Task: estimate the DFT-PBEsol result for an isolated sheet of GeS.
Answer: calculated band gap 1.23 eV

Task: estimate the SevenNet-l3i5 (machine-learned potential) result for In4GaSb5 in Cm (-1.2% biaxial strain in the (001) plane).
Answer: E(ε) − E(0) 1.604 meV atom⁻¹ and average in-plane stress (σ_xx + σ_yy)/2 (tensile > 0) -0.609 GPa

Q: What does GFN1-xTB (tight binding) give for HfTi5N6 in P-1 (+2.4% biaxial strain in the (100) plane)?
A: The E(ε) − E(0) is 14.17 meV atom⁻¹ and the average in-plane stress (σ_xx + σ_yy)/2 (tensile > 0) is 8.437 GPa.

Q: What does DFT (LDA) give for Mg6S2SeTe3 in Cm, no. 8?
A: The orientationally averaged effective hole mass (harmonic average) is 0.773 m0.

Q: What does DFT-PBEsol give for PbBi2SnO6 in R32, no. 155?
A: The orientationally averaged effective hole mass (harmonic average) is 0.346 m0.

Task: estimate the DFT-PBEsol result for In2GaSb3 in P3m1 (+2% biaxial strain in the (0001) plane).
Answer: a 4.607 Å, lattice constant c 10.95 Å, mass density 5.484 g/cm^3, average nearest-neighbour interatomic distance 2.757 Å, distance from antimony to the closest atom in its first coordination shell 2.658 Å and distance from antimony to the furthest atom in its first coordination sphere 2.828 Å

Task: estimate the DFT-PBEsol result for Ga3Al2Sb3Bi2 in R3m, no. 160.
Answer: a 4.393 Å, lattice constant c 53.80 Å, mass density 5.799 g/cm^3, average nearest-neighbour interatomic distance 2.677 Å, distance from gallium to the closest atom in its first coordination shell 2.652 Å and distance from gallium to the furthest atom in its first coordination sphere 2.733 Å

Q: What does revPBE give for Ga3InSb4 in P-43m (remark: doubtful)?
A: The empirically estimated Vickers hardness is 3.426 GPa, the polycrystalline longitudinal sound velocity is 3.753 km/s, the transverse sound velocity v_t of the polycrystalline aggregate is 2.107 km/s and the elastic-constant Debye temperature T_D is 217.8 K.

Task: estimate the PET-OMat-S (machine-learned potential) result for Sn5Ge4Si in Cm.
Answer: mean atomic volume 29.4 Å3/atom

Task: estimate the DFT (LDA) result for demicheleite-(Cl) (BiSCl) in Pnma, no. 62 (+3% biaxial strain in the (001) plane).
Answer: E(ε) − E(0) 7.021 meV atom⁻¹ and average in-plane stress (σ_xx + σ_yy)/2 (tensile > 0) 1.510 GPa

Task: estimate the DFT-PBE result for t-ZrO2 (at 7.5 GPa).
Answer: effective mass of electrons 0.78 m0

Task: estimate the DFT (LDA) result for TiO in P6_3/mmc, no. 194.
Answer: mean atomic volume 9.2 Å3/atom
When TiO (Fm-3m) is measured, the volume is 9.11 Å³/atom (diffraction).

Task: estimate the SevenNet-l3i5 (machine-learned potential) result for C15 CaPd2 in Fd-3m (at 6 GPa) (remark: without LO-TO splitting).
Answer: highest optical phonon frequency at Γ 264 1/cm

Q: What does PW91 give for ordered Ga0.5Al0.5P in P3m1, no. 156 (at 2 GPa)?
A: The lowest q = 0 optical phonon frequency ν_opt (minus sign if imaginary) is 87.75 1/cm.

Task: estimate the DFT-PBE result for RuPtNi2 in R-3m, no. 166 (on the lattice of CoPtNi2).
Answer: calculated band gap 0.00 eV

Q: What does DFT (LDA) give for ZnGaAlSe4 in I-4?
A: The orientationally averaged effective hole mass (harmonic average) is 0.319 m0, the Voigt–Reuss–Hill shear modulus is 28.63 GPa, the Young's modulus (Voigt–Reuss–Hill average) is 71.52 GPa, the stiffness matrix element C11 is 69.24 GPa and the stiffness matrix element C12 is 33.33 GPa.